First-principles data

Compound & Space group & Case & measured & Method & Remark & Result \\
\hline
epsilon1-tricopper germanide & - & +2% axial strain in the [100] direction & Cu3Ge (Pmmn): a = 4.2 Å (on the paper's own axes) & r2SCAN & - & a-axis lattice constant 4.263 Å; unit-cell parameter b 5.199 Å; lattice constant c 4.503 Å; D$_{calc}$ 8.762 g/cm3; avg. NN distance r$_{NN}$ 2.565 Å; min. Cu–1NN distance 2.557 Å \\
CaSn2Te3 & P-3m1 & -1% biaxial strain in the (0001) plane & - & HSE06 & - & a-axis lattice constant 4.467 Å; lattice constant c 11.21 Å; D$_{calc}$ 5.659 g/cm3; avg. NN distance r$_{NN}$ 3.181 Å; min. Sn–1NN distance 3.173 Å; longest Sn bond length in the first coordination shell 3.193 Å \\
Rh$_{5}$Sn$_{3}$ & Cmmm, No. 65 & (001) plane strained biaxially by -3.6% & - & r2SCAN & - & a-axis lattice constant 7.082 Å; unit-cell parameter b 8.117 Å; lattice constant c 4.299 Å; D$_{calc}$ 11.70 g/cm3; avg. NN distance r$_{NN}$ 2.658 Å; min. Rh–1NN distance 2.624 Å \\
Sr$_{6}$LiMgIn$_{4}$ & C2/m, No. 12 & - & - & r2SCAN & - & a-axis lattice constant 11.61 Å; unit-cell parameter b 8.097 Å; lattice constant c 9.239 Å; D$_{calc}$ 4.094 g/cm3; avg. NN distance r$_{NN}$ 3.500 Å; angle between the a and c axes of the conventional cell 108.4 ° \\
Hg$_{2}$SnGeSb$_{3}$P & P1, No. 1 & at a pressure of 4 GPa & - & PBEsol & - & a-axis lattice constant 6.163 Å; unit-cell parameter b 5.937 Å; lattice constant c 7.187 Å; D$_{calc}$ 7.586 g/cm3; avg. NN distance r$_{NN}$ 2.505 Å; min. Sb–1NN distance 2.612 Å \\
Hf$_{12}$Te$_{3}$S & P1, No. 1 & (001) plane strained biaxially by +2.4% & - & r2SCAN & - & a-axis lattice constant 5.603 Å; unit-cell parameter b 8.501 Å; lattice constant c 8.228 Å; D$_{calc}$ 12.12 g/cm3; avg. NN distance r$_{NN}$ 2.809 Å; min. Hf–1NN distance 2.654 Å \\
YMn2Co2 & I4/mmm & -1% biaxial strain in the (110) plane & - & r2SCAN & doubtful & a-axis lattice constant 3.908 Å; lattice constant c 10.05 Å; D$_{calc}$ 6.850 g/cm3; avg. NN distance r$_{NN}$ 2.418 Å; min. Y–1NN distance 2.942 Å; longest Y bond length in the first coordination shell 3.184 Å \\
demicheleite-(Br) (bismuth sulfide bromide) & Pnma, No. 62 & (010) plane strained biaxially by +3.6% & BiSBr (Pnma): a = 8.155, b = 4.064, c = 9.86 Å (powder X-ray diffraction, on the paper's own axes); unstrained BiSBr (Pnma): density = 6.83 g/cm³ (298 K, X-ray) & r²SCAN+D3(BJ) & - & a-axis lattice constant 8.532 Å; unit-cell parameter b 4.006 Å; lattice constant c 10.21 Å; D$_{calc}$ 6.108 g/cm3; avg. NN distance r$_{NN}$ 2.744 Å; min. Bi–1NN distance 2.604 Å \\
MgZnSSe & R3m, No. 160 & (10$\bar{1}$0) plane strained biaxially by +2% & - & PBEsol & - & a-axis lattice constant 3.962 Å; lattice constant c 19.93 Å; D$_{calc}$ 3.623 g/cm3; avg. NN distance r$_{NN}$ 2.397 Å; min. S–1NN distance 2.343 Å; longest S bond length in the first coordination shell 2.454 Å \\
V$_{3}$Te$_{2}$Se$_{4}$ & Cm, No. 8 & - & - & r²SCAN+D3(BJ) & - & a-axis lattice constant 13.79 Å; unit-cell parameter b 3.398 Å; lattice constant c 8.775 Å; D$_{calc}$ 6.281 g/cm3; avg. NN distance r$_{NN}$ 2.470 Å; angle between the a and c axes of the conventional cell 111.4 ° \\
PuOs$_{2}$ & P6$_{3}$/mmc, No. 194 & - & a = 5.326, c = 8.665 Å (MgZn2 type), density = 19.2 g/cm³ (MgZn2 type, X-ray) & PBEsol & - & a-axis lattice constant 5.284 Å; lattice constant c 8.594 Å; D$_{calc}$ 19.96 g/cm3; avg. NN distance r$_{NN}$ 2.752 Å; min. Os–1NN distance 2.576 Å; longest Os bond length in the first coordination shell 2.709 Å \\
PdAgSn & P4mm, No. 99 & at a pressure of 4 GPa & - & r2SCAN & - & a-axis lattice constant 3.381 Å; lattice constant c 9.270 Å; D$_{calc}$ 10.44 g/cm3; avg. NN distance r$_{NN}$ 2.792 Å; average distance from the Ag site to its first coordination shell 2.945 Å \\
Sn$_{5}$Ge$_{3}$Si$_{2}$ & Imm2, No. 44 & - & - & r2SCAN & - & a-axis lattice constant 4.284 Å; unit-cell parameter b 4.298 Å; lattice constant c 30.53 Å; D$_{calc}$ 5.126 g/cm3; avg. NN distance r$_{NN}$ 2.590 Å \\
sodium iron trifluoride & Cmcm, No. 63 & -2% axial strain in the [010] direction & NaFeF3 (Cmcm): a = 3.138, b = 10.209, c = 7.459 Å (on the paper's own axes) & PBEsol & - & a-axis lattice constant 2.963 Å; unit-cell parameter b 10.25 Å; lattice constant c 7.496 Å; D$_{calc}$ 3.963 g/cm3; avg. NN distance r$_{NN}$ 2.104 Å; min. Fe–1NN distance 2.025 Å \\
HfZr6In & Amm2 & +1.6% uniaxial strain along [001] & - & r2SCAN & - & a-axis lattice constant 8.800 Å; unit-cell parameter b 6.431 Å; lattice constant c 19.50 Å; D$_{calc}$ 7.589 g/cm3; avg. NN distance r$_{NN}$ 3.142 Å; min. Zr–1NN distance 3.128 Å \\
Sr$_{3}$Ga$_{3}$Ge$_{2}$TaO$_{14}$ & P321, No. 150 & (0001) plane strained biaxially by +1% & - & HSE06 & - & a-axis lattice constant 8.502 Å; lattice constant c 5.081 Å; D$_{calc}$ 5.337 g/cm3; avg. NN distance r$_{NN}$ 1.893 Å; min. Ge–1NN distance 1.711 Å; longest Ge bond length in the first coordination shell 1.768 Å \\
MgCdO$_{2}$ & Pmmn, No. 59 & - & - & r2SCAN & - & a-axis lattice constant 3.119 Å; unit-cell parameter b 4.513 Å; lattice constant c 6.426 Å; D$_{calc}$ 6.195 g/cm3; avg. NN distance r$_{NN}$ 2.143 Å \\
CdZn$_{3}$O$_{4}$ & R$\bar{3}$m, No. 166 & - & - & r2SCAN & - & a-axis lattice constant 3.094 Å; lattice constant c 30.64 Å; D$_{calc}$ 7.305 g/cm3; avg. NN distance r$_{NN}$ 2.172 Å; min. Cd–1NN distance 2.330 Å; longest Cd bond length in the first coordination shell 2.330 Å \\
WCrO6 & P4/nmm & at 10 GPa & - & r2SCAN & - & a-axis lattice constant 5.071 Å; lattice constant c 7.789 Å; D$_{calc}$ 5.503 g/cm3; avg. NN distance r$_{NN}$ 1.745 Å; min. O–1NN distance 1.612 Å; longest O bond length in the first coordination shell 1.840 Å \\
manganese(III) bromide & R$\bar{3}$, No. 148 & ferromagnetic & - & r²SCAN+rVV10 & - & a-axis lattice constant 6.425 Å; lattice constant c 18.15 Å; D$_{calc}$ 4.524 g/cm3; avg. NN distance r$_{NN}$ 2.542 Å \\
MoRh$_{6}$Sn & P4/mmm, No. 123 & (001) plane strained biaxially by +1% & - & r2SCAN & - & a-axis lattice constant 3.913 Å; lattice constant c 7.712 Å; D$_{calc}$ 11.70 g/cm3; avg. NN distance r$_{NN}$ 2.699 Å; min. Mo–1NN distance 2.677 Å; longest Mo bond length in the first coordination shell 2.767 Å \\
SrCu$_{2}$O$_{2}$ & I4$_{1}$/amd, No. 141 & - & a = 5.469, c = 9.826 Å (powder), density = 5.51 g/cm³ (single crystal, direct density measurement) & HSE06 & - & a-axis lattice constant 5.502 Å; lattice constant c 9.833 Å; D$_{calc}$ 5.505 g/cm3; avg. NN distance r$_{NN}$ 1.968 Å; min. Sr–1NN distance 2.456 Å; longest Sr bond length in the first coordination shell 2.751 Å \\
Cs$_{2}$SnPbSe$_{6}$ & P1, No. 1 & (001) plane strained biaxially by -2% & - & r2SCAN & - & a-axis lattice constant 7.135 Å; unit-cell parameter b 7.396 Å; lattice constant c 8.285 Å; D$_{calc}$ 4.884 g/cm3; avg. NN distance r$_{NN}$ 2.773 Å; min. Se–1NN distance 2.383 Å \\
SrAuAl$_{2}$Ge & I4mm, No. 107 & at a pressure of 1 GPa & - & r2SCAN & - & a-axis lattice constant 4.280 Å; lattice constant c 11.25 Å; D$_{calc}$ 6.628 g/cm3; avg. NN distance r$_{NN}$ 2.697 Å; min. Al–1NN distance 2.536 Å; longest Al bond length in the first coordination shell 3.026 Å \\